ordered Cd0.2Zn0.8Se(100) (#119) by DFT-r2SCAN → ionisation energy 5.9 eV
magnesium aluminium oxide spinel(100) (#227), atoms: as cut by r2SCAN+rVV10 (remark: a learned potential puts a cut that couldn't be used 0.15 J/m² lower) → semilocal ionization energy 4.82 eV, semilocal electron affinity χ = E_vac − E_C -1.39 eV
HgCu2GeTe2Se2 (#5) by HSEsol → magnetic moment per atom 0.0 μ_B/atom
Ag16Ge7RuO24 (#1) by DFT-HSE06 → cell volume per atom 15 Å^3/atom
MoTi26Zr27C54 (#2) by DFT-r2SCAN → formation energy -0.9 eV atom⁻¹
diantimony trioxide (Sb2O3) (#227) by DFT-r2SCAN → compression modulus 17 GPa; vs observed: bulk modulus = 20 GPa (powder, X-ray diffraction in a diamond anvil cell)
monoclinic aluminum orthoniobate by G0W0 from r2SCAN (with r2SCAN's spin-orbit coupling added) → computed G0W0+SOC direct band gap 6.15 eV, computed G0W0+SOC direct–fundamental gap difference 0.21 eV
Pd3B(010) (#62) by DFT-r2SCAN → E_vac − E_F 4.3 eV
SrCu2As2 (I4/mmm) by r2SCAN+rVV10 → ρ_calc 6.47 g/cc, energy relative to competing phases 14 meV/atom, E_coh per atom 3.87 eV atom⁻¹, electronic density of states at the Fermi level N(E_F) 0.35 per eV per atom
calcite-type indium(III) borate by DFT-HSE06 → computed lowest direct bandgap 5.19 eV, computed band-gap energy (incl. SOC) 4.70 eV; vs observed: band gap = 5.3 eV (calcite type, powder)
ZnCa5O6 (#12) by the Bethe-Salpeter equation (on r2SCAN's bands) → lowest singlet exciton binding energy from the Bethe–Salpeter equation 0.384 eV, energy difference ΔE between the first non-dark singlet state and the lowest singlet state 0.000 meV
AgNb4S8 (R3m) by r2SCAN+rVV10 (remark: the magnetic order is undecided) → magnetic moment per atom 0.1 μ_B/atom
BiSc2Te (#57) by r2SCAN+rVV10 → formation energy -1.1 eV atom⁻¹
TaAlN2 (#194) by DFT-r2SCAN → formation energy -1.4 eV atom⁻¹
In2SrP2(20-21) (#194) by r2SCAN+rVV10 (remark: may be polar) → specific surface energy 0.9 J/m2
Zn5V4 (#139) by r2SCAN+rVV10 → cell volume per atom 14 Å^3/atom; vs observed: volume = 14.22 Å³/atom (diffraction)
BiSb3Te6 (#166) by r2SCAN+rVV10 → ρ_calc 6.66 g/cc, energy relative to competing phases -4 meV/atom, E_coh per atom 2.76 eV atom⁻¹
UNiBa2O6(110) (#225) by the study of adsorption in HSE06 (starting from r2SCAN's structures) → hybrid-DFT (HSE06) adsorption energy for *H -0.87 eV
Zn2HgTe3 (#44) by r2SCAN+rVV10 → formation energy -0.4 eV atom⁻¹
HgCd2Te2S (Cmc21) by G0W0 with spin-orbit coupling → computed electronic band gap 1.1 eV
Ag2Lu(112) (#139) by DFT-r2SCAN → specific surface energy 1.3 J/m2
Ca3Mn2O7 (Cmc21) by r2SCAN+U → compression modulus 165 GPa
Tl3BSe3 (#11) by DFT-r2SCAN → compression modulus 16 GPa
Ru2CaAs2 (#139) by DFT-r2SCAN → magnetic moment per atom 0.0 μ_B/atom
Ag2GeSeS2 (#36) by r2SCAN+rVV10 → cell volume per atom 23 Å^3/atom
Zn5Au5Pr2 (#47) by r2SCAN+rVV10 → cell volume per atom 19 Å^3/atom
Ga16Ru7Sc6 (#225) by DFT-r2SCAN → cell volume per atom 16 Å^3/atom
Pd2Ca2Si (#43) by DFT-r2SCAN → formation energy -0.8 eV atom⁻¹
Al2Ba2I (#194) by DFT-r2SCAN → cell volume per atom 37 Å^3/atom
ZnCo2Ge2 (#164) by DFT-r2SCAN → modulus of elasticity in shear 68 GPa, modulus of elasticity 180 GPa
SbSiTe3(0001) (#148) by the study of adsorption in HSE06+D4 (starting from r2SCAN+rVV10's structures) (remark: at this coverage) → H adsorption energy (HSE06+D4) 1.20 eV
WBa2O5 (#62) by DFT-HSE06 → computed lowest direct bandgap 4.42 eV, ρ_calc 7.28 g/cc, energy relative to competing phases -21 meV/atom; vs observed: band gap = 3.9 eV (powder, UV-vis diffuse reflectance)